Computed values

compound, space group, theory, volume [A^3/atom], experiment
rhombohedral ordered ZnGa0.5Al1.5O4, R-3m, r2SCAN meta-GGA, 9.6, -
monoclinic AgAuS2, C2/m, r2SCAN meta-GGA, 21.1, -
trigonal Ce2Hf4Re3W9, P-3m1, GGA-PBE, 18.8, -
triclinic F6I2Na3Ta, P-1, r2SCAN+rVV10, 21.2, -
tetragonal AsO4Rh, I41md, r2SCAN+rVV10, 9.9, -
orthorhombic Ba2CdCl2F4, Ccce, r2SCAN+rVV10, 19.6, -
half-Heusler TiNiGe, F-43m, r2SCAN meta-GGA, 14.8, -
cubic InLiPbPt, F-43m, r2SCAN+rVV10, 19.0, -
CdI2-type I2Mg, -, HSE06+D3, 32.3, "volume = 34.18 Å³/atom (150 K, diffraction)"
cubic H2Lu, -, GGA-PBE, 10.5, volume = 10.62 Å³/atom (diffraction)
trigonal LiO6SbTe, P312, optB86b-vdW, 12.3, -
tetragonal CrPPt5, P4/mmm, r2SCAN meta-GGA, 15.1, -